{"formula": "AgZn₂GaS₄", "sg": "I4̄2m, no. 121", "case": "(100) facet, thickness t = 5.5 Å", "xc": "HSE06", "computed band-gap energy [eV]": 2.62}
{"formula": "MgGeN₂", "sg": "I4̄2d, no. 122", "case": "(110) facet, thickness t = 10.0 Å", "xc": "rMS-RPBEl", "computed band-gap energy [eV]": 2.18, "experiment": "MgGeN2 (Pna21): band gap 4.28 eV (film, optical transmittance)"}
{"formula": "Mo3Al2C", "sg": "P4132", "case": "(001) surface, 6.8 Å film", "xc": "PBEsol", "computed band-gap energy [eV]": 0.00, "experiment": "bulk Mo3Al2C (β-Mn type, P4332): band gap 0 eV (a metal, no gap)"}
{"formula": "CoNi2Al2", "sg": "I4/mmm", "xc": "PBEsol+DMFT", "computed band-gap energy [eV]": 0.00}
{"formula": "Zr₂Al₃", "sg": "P4/m, no. 83", "case": "(110) facet, thickness t = 9.4 Å", "xc": "r2SCAN", "computed band-gap energy [eV]": 0.00}
{"formula": "SrInAlGe₂", "sg": "P3m1, no. 156", "case": "(112̄0) facet, thickness t = 4.4 Å", "xc": "HSE06", "computed band-gap energy [eV]": 0.88}
{"formula": "Mg₂Ta₂O₇", "sg": "P1̄, no. 2", "xc": "HSE06", "computed band-gap energy [eV]": 5.50}
{"formula": "Na₄Y₂ScInSe₈", "sg": "C2/m, no. 12", "xc": "PBEsol", "computed band-gap energy [eV]": 0.42}
{"formula": "BaSrIn", "case": "(110) film, ca. 14 Å thick, outermost barium exchanged for sodium", "xc": "HSE06", "computed band-gap energy [eV]": 0.00}
{"formula": "SiP", "sg": "R3̄m, no. 166", "case": "sheet, 3 layers thick", "xc": "HISS", "computed band-gap energy [eV]": 1.92, "experiment": "bulk SiP (Cmc21): band gap 1.71 eV"}
{"formula": "TiPtSi₂", "sg": "Pmn2₁, no. 31", "case": "(100) facet, thickness t = 8.0 Å", "xc": "r2SCAN+SOC", "computed band-gap energy [eV]": 0.00}
{"formula": "LaPd4Sn6", "case": "(001) film, about 10 Å thick (on the ordered crystal's own axes)", "xc": "HSE06", "computed band-gap energy [eV]": 0.00}
{"formula": "ordered PbSe₀.₃₇₅Te₀.₆₂₅", "sg": "P2/m, no. 10", "xc": "HSE12", "computed band-gap energy [eV]": 1.02}
{"formula": "Ti₅NbCo₄", "sg": "P4/mmm, no. 123", "case": "(110) facet, thickness t = 4.2 Å", "xc": "optB88-vdW", "computed band-gap energy [eV]": 0.00}
{"formula": "Ca₄ZrPd₅", "sg": "P4/mmm, no. 123", "case": "(101) facet, thickness t = 10.1 Å", "xc": "HSE06", "computed band-gap energy [eV]": 0.00}
{"formula": "NbMoO₄", "sg": "I4̄m2, no. 119", "xc": "HSE12s+SOC", "computed band-gap energy [eV]": 0.00}
{"formula": "Cd₂SnGeP₃As", "sg": "P1, no. 1", "xc": "LDA", "computed band-gap energy [eV]": 0.16}
{"formula": "Ba₄SO₃", "sg": "Cmce, no. 64", "xc": "HSE06", "computed band-gap energy [eV]": 3.21}
{"formula": "FeGe₂", "case": "(100) film, thickness ≈ 9 Å", "xc": "HSE06", "computed band-gap energy [eV]": 0.00}
{"formula": "FePt₂", "sg": "I4/mmm, no. 139", "case": "(001) facet, thickness t = 17.0 Å", "xc": "PBEsol+DMFT", "computed band-gap energy [eV]": 0.00}
{"formula": "ScNi", "case": "(110) film, ca. 9 Å thick, outermost nickel exchanged for platinum", "xc": "r2SCAN", "computed band-gap energy [eV]": 0.00}
{"formula": "delafossite AgAlO₂", "sg": "R3̄m, no. 166", "xc": "HSE06", "computed band-gap energy [eV]": 2.84, "experiment": "band gap 3.2 eV (3-layer polytype, powder, diffuse reflectance)"}
{"formula": "BaCu2Al", "case": "(11-20) film, about 13 Å thick (on the ordered crystal's own axes), with Ca for the outermost Ba", "xc": "HSE06", "computed band-gap energy [eV]": 0.00}
{"formula": "GaO", "sg": "Immm, no. 71", "xc": "PBEsol", "computed band-gap energy [eV]": 1.78}
{"formula": "CaYPt₂", "case": "(110) film, thickness ≈ 10 Å, indices referred to the ordered cell", "xc": "HISS", "computed band-gap energy [eV]": 0.00}
{"formula": "Ta₃NbN₄O₄", "sg": "Cm, no. 8", "xc": "HSE06@PBE", "computed band-gap energy [eV]": 3.38}
{"formula": "Hf₂MoRu", "sg": "P4/mmm, no. 123", "xc": "HSE06", "computed band-gap energy [eV]": 0.00}
{"formula": "BaMgSeSO₈", "sg": "R3, no. 146", "xc": "r2SCAN+D3(BJ)", "computed band-gap energy [eV]": 5.01}
{"formula": "LaPtAuGa2", "sg": "P4/nmm", "case": "(110) surface, 4.4 Å film", "xc": "PBEsol", "computed band-gap energy [eV]": 0.00}
{"formula": "RaPo₃", "sg": "P4/mbm, no. 127", "case": "(100) facet, thickness t = 12.3 Å", "xc": "HSE06", "computed band-gap energy [eV]": 1.16}
{"formula": "SnGe₂", "sg": "I4₁/amd, no. 141", "case": "(001) facet, d_slab = 18.0 Å, hydrogen termination", "xc": "HISS", "computed band-gap energy [eV]": 0.76}
{"formula": "Cr₅Al", "sg": "P4/mmm, no. 123", "case": "(101) facet, thickness t = 8.2 Å", "xc": "BLYP", "remark": "doubtful", "computed band-gap energy [eV]": 0.00}